DFT results

At the DFT-PBEsol level, cubic SZn (+2% (111) biaxial strain) shows a volume of 19.8 Å³/atom. Experimentally, unstrained SZn (F-43m) has a volume of 19.78 Å³/atom (diffraction).
At the PBE+D3(BJ) level, AgLa<sub>3</sub> (P6<sub>3</sub>/mmc, hexagonal) shows a density of states within about 0.2 eV of the Fermi level of 1.282 states/eV per atom.
According to DFT-PBE, Ga5P2As3 (I-4m2) has a hole mass (harmonic mean over directions) of 0.109 m_e.
At the WC level, N<sub>2</sub>SnZn (Pmn2<sub>1</sub>, orthorhombic) shows a calculated band gap of 0.00 eV.
At the DFT-PBEsol level, InLiSe (P4/mmm, tetragonal) shows a density of 4.539 g/cm³, a mean distance to the nearest neighbour of 2.638 Å, a lattice constant a of 3.681 Å, a lattice constant c of 5.420 Å and a mean distance from the Se site to its 6 nearest neighbours of 2.638 Å.
According to WC, HfWO4 (I-4m2) has a density of states within about 0.2 eV of the Fermi level of 0.394 states/eV per atom.
According to DFT-PBEsol, MoS<sub>3</sub>SeTa (P3m1, trigonal) (-0.8% (0001) biaxial strain) has a density of states within about 0.2 eV of the Fermi level of 0.407 states/eV per atom.
According to DFT-PBEsol, ScGa4AlN6 (Cm) (remark: doubtful) has a hole mass (harmonic mean over directions) of 1.001 m_e.
At the LAK level, CdGeIn<sub>2</sub>O<sub>6</sub> (P-6m2, hexagonal) (pressure: 15 GPa) shows a volume of 12.3 Å³/atom.
At the DFT-PBE level, BiINaY (P4/mmm, tetragonal) shows a density of 5.720 g/cm³, a mean distance to the nearest neighbour of 3.149 Å, a lattice constant a of 4.454 Å, a lattice constant c of 6.554 Å and a mean distance from the Y site to its 6 nearest neighbours of 3.192 Å.
According to DFT (r2SCAN), Na<sub>2</sub>OTe (P31m, trigonal) has a calculated band gap of 0.47 eV.
According to DFT-PBE, BaCPd<sub>2</sub>Se (P4mm, tetragonal) (+2% (100) biaxial strain) has a density of states within about 0.2 eV of the Fermi level of 0.371 states/eV per atom.
According to DFT-PBE, MnFeNi6 (Fm-3m) (-1.5% biaxial strain in the (001) plane) has a density of states within about 0.2 eV of the Fermi level of 0.761 states/eV per atom, a spin polarisation near the Fermi level of -31.39 % and a largest spin moment on one atom of 3.062 μB.
According to PBE+D3(BJ), hexagonal La<sub>2</sub>O<sub>3</sub> ((0001)-plane biaxial strain: -3%, cell clamped out of plane) has a hole mass (harmonic mean over directions) of 1.253 m_e.
According to HSEsol, Sb2TiAlO6 (Pmm2) has a largest spin moment on one atom of 0.797 μB.
According to MACE-MPA-0 (machine-learned potential), ordered InGa<sub>0.5</sub>Al<sub>0.5</sub>Se<sub>3</sub> (P-6m2, hexagonal) has a lowest optical phonon at the zone centre (negative if imaginary) of -82.03 cm⁻¹.
At the PBE+D3(BJ) level, orthorhombic Se<sub>2</sub>Si shows a volume of 27.0 Å³/atom. As measured, it has a volume of 28.25 Å³/atom (diffraction).
At the DFT (r2SCAN) level, ordered Hf<sub>0.5</sub>Zr<sub>0.5</sub> (P-6m2, hexagonal) shows a lowest optical phonon at the zone centre (negative if imaginary) of 93.35 cm⁻¹.
According to DFT-PBE, CCaO<sub>3</sub> (Ama2, orthorhombic) has a longest distance from O to its first shell of neighbours of 1.302 Å.
At the RPBE+D3(BJ) level, Al4AsPSb2 (Pm) (at 3 GPa) shows a calculated band gap of 0.68 eV.
At the DFT-PBEsol level, CF<sub>2</sub>Gd<sub>2</sub> (P-3m1, trigonal) shows a largest spin moment on one atom of 6.788 μB.
At the DFT-PBEsol level, GePtZr (F-43m, cubic) (pressure: 4 GPa) (remark: without LO-TO splitting) shows a highest zone-center phonon frequency of 223 cm-1.
At the SevenNet-l3i5 (machine-learned potential) level, CMg<sub>3</sub>Te (Pm-3m, cubic) (+2.4% (001) biaxial strain) shows a volume of 18.8 Å³/atom.
According to vdW-DF, MgZrCSe (P3m1) has a volume of 23.4 Å³/atom.